Simulation summary

Formula	Space group	Case	Functional	Remark	Result	experiment
Ti2WNi	Immm	-	r²SCAN	-	calculated band gap 0.00 eV	-
Sn2SiGe5	Cm	-	HSE06	-	volume per atom 25.3 Å³/atom	-
Au2NiGa	P4/mmm	-	r²SCAN	-	lowest zone-centre optic mode frequency (negative when imaginary) 52.11 cm⁻¹	-
ZrTa2Rh9	P-3m1	under uniaxial strain of +1% in the [11-20] direction	PBEsol	-	density of states within about 0.4 eV of the Fermi energy 0.691 states/eV per atom; strain energy per atom 1.849 meV/atom; uniaxial stress (tension positive) 3.990 GPa	-
BaAg2S2	P-3m1	-	HSE06	-	Γ-point frequency of the computational cell's topmost phonon branch 251.5 cm⁻¹	-
ZrS2	P63mc	-	HSE06+D3	-	a 3.663 angstrom; lattice parameter c 12.13 angstrom; calculated density 3.661 g/cm³; average distance from each atom to its closest neighbor 2.556 angstrom; shortest Zr–X distance (X in the first shell) 2.556 angstrom; longest Zr bond length in the first coordination shell 2.556 angstrom	ZrS2 (hexagonal, P-3m1): density 3.82 g/cm³ (theoretical density)
In2Al4P3Sb3	P3m1	-	PBEsol	-	volume per atom 26.3 Å³/atom	-
SnSi2	I41/amd	under biaxial strain of -1.5% in the (001) plane	TASK	-	calculated Eg^dir 0.603 eV	-
ScAl4As5	I-4	-	PBEsol	without LO-TO splitting	top zone-centre optical mode 337 cm⁻¹	-
O1-NiO2	-	sheared by +1.5% between the [11-20] and [0001] axes	MACE-MPA-0+D3(BJ) (machine-learned potential)	doubtful: it relaxed to a cell whose proportions differ from the given one's by over 8%; without LO-TO splitting	top zone-centre optical mode 611 cm⁻¹	-
Hf3VC4	Pm-3m	-	LDA	-	bulk modulus K 269 GPa	-
SrPdH4	Immm	sheared by +3% between the [001] and [100] axes	HSE06	-	lowest zone-centre optic mode frequency (negative when imaginary) 101.9 cm⁻¹	-
Ag2Ga2S3Te	C2	-	PBEsol	-	ΔHf -0.43 eV per atom	-
CoNi7	Fm-3m	-	WC	-	spin polarisation near the Fermi level -80.38 %; max. atomic spin moment ms 1.714 μB	-
Rb3K3OTe2	Fmm2	-	r²SCAN	-	ΔHf -1.19 eV per atom	-
HfTiGa2Sb2	Imma	-	r2SCAN+SOC	-	ΔHf -0.35 eV per atom	-
TaV2C	Cmcm	-	PBEsol	-	volume per atom 11.6 Å³/atom	-
ZnSc2InN	P4/mmm	-	PBEsol	-	ΔHf -0.81 eV per atom	-
HfMoCN	Pmn21	-	LDA	-	density of states within about 0.2 eV of the Fermi energy 0.550 states/eV per atom	-
Cd4Zn3S5Te2	R3m	-	PBEsol+D3(BJ)	-	calculated band gap 0.00 eV	-
Sn2Si8GeC	Cm	-	PBEsol	-	bulk modulus K 87 GPa	-
Ba4Ag3AuSb4	C2	-	r²SCAN	-	volume per atom 31.9 Å³/atom	-
HfMoS2Te2	P-6m2	-	LDA	-	lowest zone-centre optic mode frequency (negative when imaginary) 25.59 cm⁻¹	-
Sb2Se2Te	R3m	under uniaxial strain of -1% in the [0001] direction	HSE06+D3(BJ)	-	volume per atom 26.8 Å³/atom	unstrained Sb2Se2Te (R3m): volume 28.79 Å³/atom (diffraction)
MgZn3Se2Te2	P3m1	-3.6% biaxial strain in the (0001) plane	evGW@r2SCAN	-	calculated band gap 2.18 eV	-
Lu2AsBi	R-3m	under biaxial strain of +2.4% in the (0001) plane	PBEsol+D3	-	calculated band gap 0.00 eV	-
CsZn4P2As	P4/mmm	-	PBEsol	without LO-TO splitting	top zone-centre optical mode 308 cm⁻¹	-
Co6In2CN	Fm-3m	-	PBEsol	-	net magnetic moment μ 0.43 μB per atom	-
NaIn2GaI4	P2/m	under uniaxial strain of -1.5% in the [001] direction	r²SCAN	-	longest In bond length in the first coordination shell 3.496 angstrom; ⟨ε⊥⟩ 0.597 %	-
Nb2O5	C2/m	under uniaxial strain of +3% in the [001] direction	PET-MAD-S 1.6 (machine-learned potential)	-	volume per atom 17.7 Å³/atom	unstrained Nb2O5 (C2/m): volume 14.64 Å³/atom (diffraction)
Y3LiAl3Ge2	P-62m	-	PET-MAD-S 1.6 (machine-learned potential)	-	elastic modulus C44 71.71 GPa; ν_VRH 0.208; longitudinal wave velocity of the polycrystalline aggregate 5.433 km s⁻¹; polycrystalline transverse sound velocity 3.298 km s⁻¹; elastic-constant Debye temperature TD 399.0 K	-
Mg4AuGa	I422	-	HSE06	-	calculated band gap 0.00 eV	-